CuFeO6Ti2 in R3, Ga_{Ti} (site 2 of 2), 1 out of 8
functional: r2SCAN
total spin magnetic moment of the cell: 21 Bohr magnetons
maximum local spin moment: 3.844 Bohr magnetons

GeSi2N4 in Cc, neutral Ge vacancy, 28-atom cell
functional: PBEsol
average displacement of first-nearest-neighbor atoms away from the defect site: 0.017 Å
maximum host-atom displacement: 0.104 Å

AsB6 in R-3m
functional: PBEsol+D3(BJ)
mean atomic volume: 9.0 A^3/atom

HfOS7Ti3 in Amm2
functional: SevenNet-l3i5 (machine-learned potential)
remark: doubtful: the cell and its end members may not have kept one structure
mixing energy relative to HfTi3O8 and HfTi3S8 in the Cmmm structure: 45.59 meV per atom

(100)-oriented NNaO2 surface in Imm2, 7.1 Å thick film
functional: PBEsol
calculated bandgap energy: 2.36 eV
measured: bulk NNaO2 (Imm2): optical gap = 3.14 eV (293.15 K, optical absorption edge)

rucklidgeite (Bi2PbTe4) in R-3m, freestanding sheet, 1 layer thick
functional: r²SCAN+rVV10
energy of cleavage: 0.30 J/m2

Ag3BiIn2O6 in C2/m, Sn_{In}, 1 out of 6
functional: PBEsol
a: 5.873 Å
lattice parameter b: 10.18 Å
c: 6.634 Å
mean distance between the dopant and its 6 nearest neighbours: 2.113 Å
lattice volume change on a per-atom basis: 0.613 %

(0001)-oriented TiW4 surface in R-3m, 13.8 Å thick film
functional: WC
remark: doubtful: it includes the strain energy of another functional's geometry
specific surface energy: 3.48 J/m2